| compound | space group | system | functional | remark | result | measured |
|---|---|---|---|---|---|---|
| matlockite (PbFCl) | P4/nmm | (001) in-plane biaxial strain of +3%, no out-of-plane cell relaxation | DFT-PBE | without LO-TO splitting | highest phonon wavenumber at q = 0 (without LO–TO splitting) 260 cm⁻¹ | - |
| Na₃PS₂Se₂ | Fmm2 | - | DFT-r2SCAN | - | formation enthalpy -0.99 eV atom⁻¹ | - |
| dicalcium nitride | R3̄m | at 1.5 GPa | DFT-PBE | - | mean atomic volume 23.1 Å^3/atom | Ca2N (R-3m) at ambient pressure: volume 24.02 Å³/atom (298 K, diffraction) |
| tetragonal lead titanate | - | - | GLLB-SC | - | calculated electronic band gap 3.11 eV | - |
| wurtzite silicon carbide | - | initial structure: wurtzite | non-SCC DFTB (tight binding) | - | arithmetic mean of the Voigt and Reuss shear moduli 186.9 GPa; VRH-averaged elastic modulus E 424.7 GPa; elastic stiffness coefficient c11 464.7 GPa; elastic stiffness coefficient c12 83.03 GPa; elastic stiffness coefficient c13 37.75 GPa; elastic stiffness coefficient c33 505.7 GPa | SiC (hexagonal, P63mc): Young's modulus 480 GPa (293 K); SiC (phase not stated): shear modulus 168 GPa (298 K) |
| TaCaSbO₆ | F4̄3m | - | LDA+U | - | mean atomic volume 13.1 Å^3/atom | - |
| Zn₃Mg₂O₅ | Imm2 | -0.5% equibiaxial strain in (010) | DFT-PBEsol | - | maximum distance from Zn to its first-shell neighbors 1.980 Å; ε_⊥ (normal to the (010) plane) 0.471 % | - |
| Ga₂Ni₂TaSc | Pmc2₁ | - | DFT-r2SCAN | - | density of states N(E) averaged over approximately E_F ± 0.4 eV 0.665 states/eV per atom | - |
| VRuO4 | Cmmm | on the lattice of NbRuO4 | DFT-r2SCAN | - | calculated electronic band gap 0.00 eV | - |
| HfN | P63/mmc | +3.6% uniaxial strain along [0001], other dimensions held | PW91 | - | calculated electronic band gap 0.00 eV | unstrained HfN (Fm-3m): band gap 0 eV (a metal, no gap) |
| Si₅CGe₄ | R3m | under uniaxial strain of +1% in the [0001] direction | DFT-PBEsol | - | mean atomic volume 19.1 Å^3/atom | - |
| Ag₃Co₃Fe₂ | P4mm | - | EAM (force field) | - | lowest Γ-point phonon frequency excluding acoustic modes (imaginary reported as negative) 107.1 cm⁻¹ | - |
| SnTiS₄ | P3̄m1 | in the ZrSnS₄ lattice | PBE+D3(BJ) | - | mean distance to the closest neighbouring atom 2.531 Å; average of the 6 shortest interatomic distances from the Ti site 2.481 Å | - |
| GaZn₄Ni₅ | P4/m | - | DFT-PBE | - | lowest Γ-point phonon frequency excluding acoustic modes (imaginary reported as negative) 71.63 cm⁻¹ | - |
| GaAsP2Te6 | P21 | - | HSE06@PBE | doubtful: the step to a band edge, which was taken from another method's bands, may not hold here | calculated lowest direct band-gap energy E_dir 0.637 eV | - |
| rhombohedral barium titanate | R3m | uniaxially strained by -4.5% along [0001], zero transverse strain | PET-OMat-S (machine-learned potential) | - | strain energy per atom 19.55 meV/atom; uniaxial stress (tension positive) -11.05 GPa | - |
| ScIn₃O₆ | R3 | -0.75% equibiaxial strain in (0001) | DFT-PBEsol | - | ε_⊥ (normal to the (0001) plane) 0.813 % | - |
| Sr2NbSnO6 | I4/m | - | r2SCAN+rVV10 | doubtful: it includes the strain energy of another functional's geometry | formation enthalpy -2.82 eV atom⁻¹ | - |
| monoclinic copper germanium sulfide | - | - | DFT-PBEsol | - | minimum distance from S to its nearest neighbors 2.219 Å; maximum distance from S to its first-shell neighbors 2.354 Å | - |
| titanium(III) oxyfluoride | R3̄m | -1% equibiaxial strain in (0001) | DFT-PBEsol | - | ε_⊥ (normal to the (0001) plane) 1.669 % | - |
| Mo₂TaN₃ | P3̄m1 | - | DFT-PBEsol | - | density of states N(E) averaged over approximately E_F ± 0.2 eV 0.558 states/eV per atom | - |
| antifluorite potassium telluride | - | - | DFT-PBEsol | - | melting point 871.6 K | melting point 1193 K (differential thermal analysis) |
| ZrNbP | Pnma | - | LAK | - | density of states N(E) averaged over approximately E_F ± 0.4 eV 0.505 states/eV per atom | - |
| In₂TeS | P2₁/m | - | SCAN | doubtful: it includes the strain energy of another functional's geometry | formation enthalpy -0.40 eV atom⁻¹ | - |
| ZrSnO₃ | P4mm | - | SevenNet-l3i5 (machine-learned potential) | without LO-TO splitting | highest phonon wavenumber at q = 0 (without LO–TO splitting) 575 cm⁻¹ | - |
| alpha-magnesium bismuthide | - | - | DFT (LDA) | - | lowest Γ-point phonon frequency excluding acoustic modes (imaginary reported as negative) 54.63 cm⁻¹ | - |
| Al₃B₅As₈ | Pm | at 6 GPa | r2SCAN+rVV10 | - | mean atomic volume 15.5 Å^3/atom | - |
| ZrHfGe₂O₈ | C2/m | - | AM05 | - | calculated lowest direct band-gap energy E_dir 1.314 eV | - |
| ZnMgTi₄S₈ | F4̄3m | - | DFT-PBEsol | doubtful | magnetization M 0.00 μB/atom | - |
| AlNi₂Sb | P4mm | +1.5% equibiaxial strain in (100) | DFT-PBE | doubtful | strain energy per atom 2.640 meV/atom | - |
| TiAlSnLaO₆ | F4̄3m | under uniaxial strain of -2.4% in the [001] direction | DFT-PBE | - | calculated lowest direct band-gap energy E_dir 1.930 eV | - |
| MgCd2ZnO4 | Pm | - | HSE06@PBE | - | calculated electronic band gap 2.00 eV | - |